DFT results

monoclinic Y2WO6 (C2/m, no. 12)
functional: r²SCAN
mean atomic volume: 15.8 Å^3/atom
observed: Y2WO6 (P212121): volume 12.98 Å³/atom (diffraction)

VO(AsO4) (P4/n)
functional: r2SCAN+U
mean atomic volume: 12.0 Å^3/atom
observed: VO(AsO4) (P21/c): volume 11.92 Å³/atom (298 K, diffraction)

monoclinic NbSiBr7Cl (C2/m, no. 12)
functional: r2SCAN+rVV10
mean atomic volume: 34.0 Å^3/atom

monoclinic Al2SnTe4 (C2/c, no. 15)
functional: r²SCAN
mean atomic volume: 33.1 Å^3/atom